First-principles data

AuCuSnSb in P3m1
functional: r²SCAN
V/N: 21.1 Å^3/atom

ordered InP0.5As0.5 in P-4m2, +2% (110) biaxial strain
functional: PW91
remark: without LO-TO splitting
highest optical phonon frequency at Γ: 276 1/cm

rock-salt CsBr in Fm-3m
functional: GGA-PBE
mean clamped-ion dielectric constant: 2.499
expt.: CsBr (Pm-3m): electronic permittivity = 2.78 (square of refractive index)

LaCrGe3 in P63/mmc, -1% (0001) biaxial strain
functional: r²SCAN+rVV10
density of states within about 0.2 eV of the Fermi energy: 0.380 states/eV per atom
spin polarisation near the Fermi level: 40.31 %
maximum local spin moment: 2.441 Bohr magnetons
expt.: unstrained LaCrGe3 (P63/mmc): ordered moment = 1.22 μB (for Cr, by neutron diffraction)

TiW in Cmmm
functional: PW91
remark: doubtful: it includes the strain energy of another functional's geometry
ΔHf: -0.02 eV per atom

Si4C3Ge in P-43m
functional: LDA
remark: doubtful
density of states within about 0.2 eV of the Fermi energy: 0.098 states/eV per atom

ordered In0.5Al0.5 in R-3m, P = 8 GPa
functional: SevenNet-l3i5 (machine-learned potential)
V/N: 19.6 Å^3/atom

HfZrTiSe6, sheet, +1.5% biaxial strain in its plane
functional: HSE06
calculated minimum vertical band gap: 1.431 eV